[r2SCAN] CaMg2Al20 in Cmcm: volume = 17.4 Å³ per atom
[r2SCAN+rVV10] YAu2 in I4/mmm: energy of formation = -0.91 eV per atom [measured: formation enthalpy = -253.8 kJ/mol (high-temperature direct synthesis calorimetry)]
[r2SCAN+rVV10] CsCl-type TiZn: density = 6.25 g/cm³, cohesive energy = 3.53 eV/atom, states at Fermi level = 0.218 per eV per atom
[optB86b-vdW] Tl3GaS3 in P-1, non-spin-polarized: density = 7.01 g/cm³
[r2SCAN+rVV10] Ag3NbS4 in P-43m: net moment = 0.00 μB per atom
[r2SCAN+rVV10] K2ThP2 in P-3m1: density = 4.21 g/cm³, energy above competing phases = 61 meV/atom, cohesive energy = 3.96 eV/atom
[r2SCAN+rVV10] ZnNiF6 in P21/c: energy of formation = -2.08 eV per atom
[r2SCAN+rVV10] BaPdGe3 in I4mm, (112) surface plane: surface energy = 0.92 J/m²